DFT results

DFT (PBEsol) run on Pt2Si in P-62m (remark: without LO-TO splitting) finished: highest-frequency Γ mode without LO–TO splitting = 389 cm^-1
DFT (PBEsol) run on alpha-PbO2-type SiO2 (remark: without LO-TO splitting) finished: highest-frequency Γ mode without LO–TO splitting = 902 cm^-1; vs measured: SiO2 (P42/mnm): highest zone-centre phonon = 966.2 cm⁻¹ (Raman)
DFT (PBEsol) run on FrK4Br5 in Immm, +2.4% strain applied along the [010] axis (remark: without LO-TO splitting) finished: highest-frequency Γ mode without LO–TO splitting = 140 cm^-1
r2SCAN meta-GGA run on chalcopyrite-type ZnSiP2 (remark: without LO-TO splitting) finished: highest-frequency Γ mode without LO–TO splitting = 487 cm^-1; vs measured: highest zone-centre phonon = 494 cm⁻¹ (optical phonon spectroscopy)
MACE-MPA-0 (machine-learned potential) run on WSi3C4 in Amm2 (remark: without LO-TO splitting) finished: highest-frequency Γ mode without LO–TO splitting = 711 cm^-1
HSE06 hybrid DFT run on fluorite-type PtSn2 in Fm-3m, +2.4% equibiaxial strain in (110), other strain components zero (remark: without LO-TO splitting) finished: highest-frequency Γ mode without LO–TO splitting = 135 cm^-1
DFT (PBEsol) run on scheelite YNbO4, -1.5% strain applied along the [001] axis (remark: without LO-TO splitting) finished: highest-frequency Γ mode without LO–TO splitting = 783 cm^-1; vs measured: unstrained YNbO4 (M fergusonite (monoclinic), C2/c): highest zone-centre phonon = 815 cm⁻¹ (powder, Raman-active modes only, Raman spectroscopy)
EAM (force field) run on MoPt2Au2 in P-3m1, +1% strain applied along the [1-100] axis (remark: without LO-TO splitting) finished: highest-frequency Γ mode without LO–TO splitting = 189 cm^-1
r2SCAN meta-GGA run on IrRhPt10 in C2/m, (001) in-plane biaxial strain of +4.5% (remark: without LO-TO splitting) finished: highest-frequency Γ mode without LO–TO splitting = 186 cm^-1
Stillinger-Weber (force field) run on CdZn2S3 in P3m1, under 1.5 GPa pressure (remark: without LO-TO splitting) finished: highest-frequency Γ mode without LO–TO splitting = 465 cm^-1
MACE-MPA-0 (machine-learned potential) run on NiAs-type CrTe in P63/mmc (remark: without LO-TO splitting) finished: highest-frequency Γ mode without LO–TO splitting = 191 cm^-1
HISS run on NiAs-type PtSn in P63/mmc (remark: without LO-TO splitting) finished: highest-frequency Γ mode without LO–TO splitting = 200 cm^-1